| crystal | space group | system | functional | remark | result | experimental value |
|---|---|---|---|---|---|---|
| HfTi$_{2}$SiC$_{4}$ | P3m1 | +1.6% biaxial strain in the (0001) plane, other dimensions held | r2SCAN+D3(BJ)-ATM | doubtful | ε$_{∞}$ (isotropic average) 13.94; polarization-averaged long-wavelength refractive index 3.733 | - |
| VO$_{2}$(R) | - | at 5 GPa | r2SCAN+SOC | - | net magnetic moment μ 0.33 μ_B/atom | - |
| AlSc$_{2}$Hf | P4/mmm | - | PET-MAD-S 1.6 (machine-learned potential) | without LO-TO splitting | highest Γ-point phonon frequency 283 cm⁻¹ | - |
| ordered Ga$_{0.2}$Al$_{0.8}$P | I-4m2 | - | SCAN | doubtful | conduction-band effective mass 0.33 m_e | - |
| NbNi2 | I4/mmm | - | BLYP | - | elastic stiffness c13 115.8 GPa; elastic stiffness c33 317.2 GPa; elastic stiffness c44 55.62 GPa; Voigt-Reuss-Hill Poisson ratio ν$_{VRH}$ 0.367 | - |
| CsLuSeTe | R3m | - | r²SCAN | - | direction-averaged hole mass m$_{h}$ (harmonic mean) 0.383 m_e | - |
| Ni2Ge | P63/mmc | +1% biaxial strain in the (11-20) plane, other dimensions held | PET-OMat-S (machine-learned potential) | - | elastic strain energy 2.690 meV atom⁻¹; mean in-plane normal stress in the tension-positive convention 3.506 GPa | - |
| K$_{2}$AcLaSe$_{4}$ | P2/m | - | MACE-MPA-0 (machine-learned potential) | - | cell volume per atom 34.2 Å³ per atom | - |
| Rh$_{2}$PtIn | I4/mmm | - | PET-MAD-S 1.6 (machine-learned potential) | - | bulk modulus K 203 GPa | - |
| alpha-Ga$_{2}$O$_{3}$ | R-3c | - | r²SCAN | - | lowest optical phonon frequency at Γ (imaginary shown as negative) 159.1 cm⁻¹; average κ$_{L}$ at 300 K 15.48 W/m·K; κ$_{L}$ perpendicular to c at 300 K 14.45 W/m·K; κ$_{L}$,c(300 K) 17.54 W/m·K; Tr(κ$_{L}$)/3 at 300 K with zero isotopic mass variance 15.61 W/m·K | Ga2O3 (β, C2/m): thermal conductivity 0.2 W/(cm K), thermal conductivity 21 W/(m K) |
| CaMg$_{2}$Sb$_{2}$O$_{8}$ | P-3 | - | MACE-MPA-0 (machine-learned potential) | - | elastic stiffness c44 11.55 GPa; Voigt-Reuss-Hill Poisson ratio ν$_{VRH}$ 0.369; polycrystalline longitudinal elastic wave velocity v$_{l}$ 5.205 km/s; polycrystalline transverse sound velocity 2.372 km/s; θ$_{D}$ from the mean sound velocity 310.8 K | - |
| ordered Ba$_{0.8}$Ca$_{0.2}$Se | R-3m | +3.38% shear strain between [0001] and [1-100] | GGA-PBEsol | - | ε(0) 13.9 | - |
| BaZnGa2Al | I-4m2 | +2% uniaxial strain along [001] | r²SCAN | without LO-TO splitting | highest Γ-point phonon frequency 253 cm⁻¹ | - |
| PbS2 | Pnnm | - | WC | - | cell volume per atom 27.5 Å³ per atom | - |
| VMnIn | I4mm | - | r²SCAN | - | lowest optical phonon frequency at Γ (imaginary shown as negative) 157.0 cm⁻¹ | - |
| SrAg$_{2}$Te$_{2}$ | P-3m1 | - | GGA-PBEsol | - | lowest optical phonon frequency at Γ (imaginary shown as negative) 31.43 cm⁻¹ | - |
| CoPdNi$_{2}$ | R3m | - | PET-OMat-S (machine-learned potential) | - | cell volume per atom 12.1 Å³ per atom | - |
| Hf$_{2}$TaIn | P4/mmm | - | PET-OMat-S (machine-learned potential) | - | bulk modulus K 116 GPa | - |
| Mg$_{2}$Si | Fm-3m | - | r²SCAN | - | lowest optical phonon frequency at Γ (imaginary shown as negative) 266.5 cm⁻¹; average κ$_{L}$ at 300 K 12.89 W/m·K; Tr(κ$_{L}$)/3 at 300 K with zero isotopic mass variance 13.99 W/m·K | thermal conductivity 7.92 W/(m K) (300 K, measured total) |
| high-temperature tetragonal NbPO$_{5}$ | - | +1.6% biaxial strain in the (100) plane | HSE | - | lowest optical phonon frequency at Γ (imaginary shown as negative) 78.25 cm⁻¹ | - |
| Ga$_{3}$B$_{2}$NAs$_{4}$ | R3m | - | HISS | - | cell volume per atom 16.3 Å³ per atom | - |
| Zn$_{2}$Al$_{2}$Se$_{5}$ | P-3m1 | - | r2SCAN+D3(BJ) | without LO-TO splitting | highest Γ-point phonon frequency 478 cm⁻¹ | - |
| ordered NaBeSb$_{0.5}$As$_{0.5}$ | P-3m1 | 2 + 2 superlattice | GGA-PBEsol | doubtful | ε$_{∞}$ (isotropic average) 9.408; polarization-averaged long-wavelength refractive index 3.067 | - |
| YHAt$_{2}$ | P6$_{3}$/mmc | - | TASK | - | direction-averaged hole mass m$_{h}$ (harmonic mean) 0.878 m_e | - |